PBE predicts that orthorhombic N4NbTa2Zr (space group Cmmm) (3 GPa) has an average volume per atom of 11 Å³/atom.

HSE06 gives beta-GaSe a calculated energy gap of 1.7 eV. Experiment gives GaSe (P63/mmc) a band gap of 2.0 eV.

MACE-MPA-0 (machine-learned potential) predicts that trigonal Mg3SeTe2 (space group P3m1) has a formation energy of -1.0 eV/atom.

WC predicts that SnC (space group P63/mmc) (remark: doubtful) has a density of states within about 0.2 eV of the Fermi energy of 0.083 states/eV per atom.

PET-OMat-S (machine-learned potential) predicts that NiAs-type CuSn (-4.5% uniaxial strain parallel to [0001]) (remark: without LO-TO splitting) has a top zone-centre optical mode of 251 cm⁻¹.

PET-MAD-S 1.6 (machine-learned potential) gives tetragonal O4SrW (+2.4% uniaxial strain parallel to [001]) an average volume per atom of 15 Å³/atom.

PBEsol0 gives monoclinic AlCu3In2O6 (space group C2/m) (+4.5% uniaxial strain parallel to [001]) a calculated direct gap Eg,dir of 3.226 eV.

PBE predicts that Pb3CdS2Te2 (space group P4/mmm) has a ρ_calc of 7.286 g cm⁻³, a mean nearest-neighbour (NN) spacing of 3.083 Å, a unit-cell parameter a of 4.363 Å, a length of lattice vector c of 12.61 Å and a mean bond length between the Cd site and its 4 nearest neighbours of 3.082 Å.

PBEsol predicts that orthorhombic MoTaW2 (space group Cmm2) has a ρ_calc of 16.70 g cm⁻³, a mean nearest-neighbour (NN) spacing of 2.718 Å, a unit-cell parameter a of 3.171 Å, a lattice parameter b of 4.514 Å, a length of lattice vector c of 8.956 Å and a mean bond length between the Mo site and its 14 nearest neighbours of 2.929 Å.

PBE+D3(BJ) gives Sn2ZnO3 (space group Cmm2) a formation energy of -1.2 eV/atom.

PET-MAD-S 1.6 (machine-learned potential) gives a two-dimensional crystal of S2Zr (uniaxially strained by +0.75% along a shortest lattice vector) (remark: without LO-TO splitting) a top zone-centre optical mode of 336 cm⁻¹.

GFN1-xTB (tight binding) predicts that lithium-intercalated graphite (C6Li) (+1.5% biaxial strain parallel to (0001)) has a frequency of the lowest Γ-point optical mode (negative values denote imaginary frequencies) of 191.8 cm⁻¹.

r2SCAN predicts that tetragonal CHfNNb (space group P4/mmm) has a density of states within about 0.2 eV of the Fermi energy of 0.356 states/eV per atom and a mean carrier speed at the Fermi energy of 7.942 10⁵ m/s.

LAK predicts that cubic CdO (space group F-43m) (-0.75% biaxial strain parallel to (001)) (remark: doubtful: the differences between the cells may be largely numerical noise or rounding; without LO-TO splitting) has a top zone-centre optical mode of 351 cm⁻¹. In the lab, unstrained CdO (rocksalt, Fm-3m) shows a highest zone-centre phonon of 262 cm⁻¹ (infrared measurements).

PET-OMat-S (machine-learned potential) gives rhombohedral CoNi4Si10 (space group R-3m) a C44 of 40.79 GPa, a Poisson's ratio (Voigt–Reuss–Hill average) of 0.360, a polycrystalline longitudinal sound velocity of 6.501 km s⁻¹, a polycrystalline shear wave velocity of 3.040 km s⁻¹ and a Debye temperature from elastic constants of 431.6 K.

rVV10 predicts that monoclinic Mo4STe7 (space group Pm) (remark: doubtful: it includes the strain energy of another functional's geometry) has a formation energy of -0.2 eV/atom.

MACE-MPA-0 (machine-learned potential) gives orthorhombic FeO6RuSb2 (space group Pmm2) (remark: without LO-TO splitting) a top zone-centre optical mode of 680 cm⁻¹.

r2SCAN gives rhombohedral Fe7O8 (space group R-3m) a density of states within about 0.4 eV of the Fermi energy of 0.606 states/eV per atom, a spin polarization near the Fermi level of -27.07 % and a largest on-site spin moment of 3.886 μB.

r2SCAN predicts that tetragonal TlZr (space group P4/nmm) has a density of states within about 0.2 eV of the Fermi energy of 1.036 states/eV per atom and a mean carrier speed at the Fermi energy of 3.418 10⁵ m/s.

r2SCAN gives hexagonal Ge3Si (space group P-6m2) an average volume per atom of 22 Å³/atom.

PET-OMat-S (machine-learned potential) predicts that trigonal CoCu5Sn6 (space group P-3m1) has a frequency of the lowest Γ-point optical mode (negative values denote imaginary frequencies) of 46.38 cm⁻¹.

SevenNet-l3i5 (machine-learned potential) predicts that monoclinic NbO8Ti3 (space group P2/m) (-0.5% biaxial strain parallel to (010)) has an average volume per atom of 11 Å³/atom.

LDA predicts that B20 NiSi (space group P213) has an average volume per atom of 11 Å³/atom. Experiment gives NiSi (Pnma) a volume of 12.09 Å³/atom (diffraction).

PET-OMat-S (machine-learned potential) gives InAl2P2As (space group I-4m2) (on the lattice of InGa2P2As) a bulk modulus K of 67 GPa.

rSCAN predicts that tetragonal GeSe2Sn (space group P4/mmm) has a formation energy of -0.2 eV/atom.

r2SCAN predicts that monoclinic N2TaTi (space group Cm) has a formation energy of -1.2 eV/atom.

PW91 predicts that Ir3Co5 (space group Cmm2) has a net spin moment of 0.7 μ_B/atom.

PET-OMAD-S (machine-learned potential) gives cubic Sb2Si (space group Pa-3) an average volume per atom of 24 Å³/atom.

SevenNet-0 (machine-learned potential) gives cubic perovskite CdCl3Cs a polycrystalline longitudinal sound velocity of 3.514 km s⁻¹, a polycrystalline shear wave velocity of 1.778 km s⁻¹ and a Debye temperature from elastic constants of 190.0 K.

LDA predicts that TaTiRe2 (space group P2/m) (-1.5% biaxial strain in the (001) plane) has a density of states within about 0.2 eV of the Fermi energy of 0.504 states/eV per atom.

PBEsol predicts that trigonal CoO2Zn (space group P3m1) (-2.4% biaxial strain parallel to (0001)) has an average volume per atom of 11 Å³/atom.

PBE gives cubic GaNi2Ru (space group Fm-3m) an average volume per atom of 13 Å³/atom.